1. strontium hafnium titanium oxide Sr2HfTiO6 [C2/m]: GGA-PBE formation energy per atom -3.27 eV per atom
2. AuAg2CuIn12 intermetallic [Pmm2], external pressure of 1 GPa: LDA+SOC electronic density of states near the Fermi level (within about 0.4 eV) 0.351 states/eV per atom
3. fluorite-type strontium chloride [Fm-3m]: GGA-PBEsol (remark: without LO-TO splitting) highest-frequency Γ mode without LO–TO splitting 180 1/cm
4. Zr2TiSe6 [P-3m1]: HSEsol (remark: doubtful: the step to a band edge, which was taken from another method's bands, may not hold here) calculated band gap 0.43 eV
5. lithium gallate [R3m]: GGA-PBEsol mass density 4.175 g/cm3, average nearest-neighbor distance 1.837 Å, a-axis lattice constant 3.101 Å, average of the 3 shortest interatomic distances from the Li site 1.895 Å; vs experiment: LiGaO2 (phase not stated): density 4187 kg/m³ (single crystal, orthorhombic 2mm)
6. CuPt-ordered InGaP2 [R3m]: HSE06@PBE calculated E_g^dir 1.190 eV; vs experiment: band gap 1.8 eV (spontaneously ordered sample, approximate value)
7. Au2GaAlO4 [P-3m1]: GGA-PBE formation energy per atom -1.52 eV per atom
8. vanadium tin oxide VSnO4 [Pnc2]: DFT-LDA highest spin moment of any atom 0.935 μB
9. indium(I) bromide [Cmcm]: r²SCAN atomic volume 32.5 Å^3/atom; vs experiment: volume 32.67 Å³/atom (diffraction)
10. lead zirconium tantalum selenide PbZrTa2Se8 [Cm]: r²SCAN (remark: doubtful: it includes the strain energy of another functional's geometry) formation energy per atom -0.78 eV per atom
11. NaLiBa2Pd2H6 [P-3m1]: GGA-PBE calculated band gap 1.38 eV
12. YScAl2N4 [R-3m]: GGA-PBEsol calculated E_g^dir 1.487 eV
13. rock-salt silver chloride, P21/m before relaxation: DFT-LDA atomic volume 19.2 Å^3/atom; vs experiment: volume 21.33 Å³/atom (diffraction)
14. PdReS2Se2 [P3m1]: rev-vdW-DF2 formation energy per atom -0.17 eV per atom
15. aluminum niobate [P-4m2]: LAK (remark: doubtful) effective mass of electrons 0.78 mₑ
16. Hf4S7Se [P3m1]: rev-vdW-DF2 formation energy per atom -1.68 eV per atom
17. NbWO5 [Amm2]: GGA-PBEsol mass density 6.288 g/cm3, average nearest-neighbor distance 1.915 Å, a-axis lattice constant 3.826 Å, unit-cell parameter b 3.810 Å, lattice parameter c 12.93 Å, average of the 5 shortest interatomic distances from the Nb site 1.943 Å
18. Cs5Cl3Br2 [Immm]: PET-OMat-S (machine-learned potential) VRH shear modulus G 5.69 GPa, VRH Young's modulus 14.69 GPa
19. Au2Te2Se, sheet: DFT-LDA (remark: doubtful) electronic density of states near the Fermi level (within about 0.2 eV) 0.513 states/eV per atom
20. zirconium niobium tin telluride Zr2NbSnTe8 [P2/m]: MACE-MPA-0 (machine-learned potential) (remark: doubtful: it relaxed to a cell whose proportions differ from the given one's by over 8%) atomic volume 33.3 Å^3/atom
21. gamma-silicon nitride [Fd-3m]: MACE-MPA-0 (machine-learned potential) ΔE relative to I-43d 33.04 meV atom⁻¹
22. fluorite-type PtGa2: r²SCAN bulk modulus B 136 GPa
23. zirconium titanium silicide ZrTi3Si4 [Pmmm]: SevenNet-l3i5 (machine-learned potential) atomic volume 15.7 Å^3/atom
24. gadolinium yttrium oxide GdYO2 [R3m], -2% (0001) biaxial strain: GGA-PBE average Fermi velocity 1.729 10⁵ m/s, highest spin moment of any atom 6.903 μB, total energy per atom referenced to zero strain 9.025 meV atom⁻¹, half-trace of the in-plane stress tensor (compression negative) -4.058 GPa
25. tin hafnium oxide SnHfO4 [P-42_1m], ε_[110] = +1.5%, uniaxial: HSE06@PBE calculated band gap 4.34 eV
26. scandium ruthenium iron oxide Sc2RuFeO6 [R3]: GGA-PBE highest spin moment of any atom 3.449 μB
27. Ga6SbBi5 [Pmm2], ε_[100] = +2.4%, uniaxial: r²SCAN a-axis lattice constant 4.574 Å, unit-cell parameter b 13.44 Å, lattice parameter c 6.219 Å, mass density 6.886 g/cm3, average nearest-neighbor distance 2.727 Å, shortest Bi–X distance (X in the first shell) 2.744 Å
28. Sc2InN3 [Immm], +2.25% shear strain between [100] and [010]: GGA-PBEsol (remark: without LO-TO splitting) highest-frequency Γ mode without LO–TO splitting 547 1/cm
29. ThPtPb [P-62m]: GGA-PBEsol formation energy per atom -0.75 eV per atom
30. rock-salt silver iodide, +1.6% (001) biaxial strain: PBE+D3 atomic volume 28.9 Å^3/atom; vs experiment: unstrained AgI (P6mm): volume 34.45 Å³/atom (diffraction)
31. sodium lanthanum hafnium oxide NaLaHf2O6 [Fm-3m]: GGA-PBEsol (remark: doubtful: it includes the strain energy of another functional's geometry) formation energy per atom -3.28 eV per atom
32. Ruddlesden-Popper Sr2ZrO4, ε_[001] = -1.6%, uniaxial: GGA-PBEsol (remark: doubtful) effective mass of electrons 0.52 mₑ